CdI2-type FeI2; vdW-DF-cx (remark: in its own antiferromagnetic order); total magnetic moment per atom 0.0 μ_B/atom
A15 Nb3Ir; SCAN; total magnetic moment per atom 0.0 μ_B/atom
rock-salt BaSe (Fm-3m), on the r2SCAN+rVV10 structure; G0W0 from r2SCAN, plus r2SCAN's shift by spin-orbit coupling; calculated energy gap 3.5 eV; vs measured: band gap 3.6 eV
cubic antiperovskite MgNi3C; HSE06+D3; atomic volume 10 Å³/atom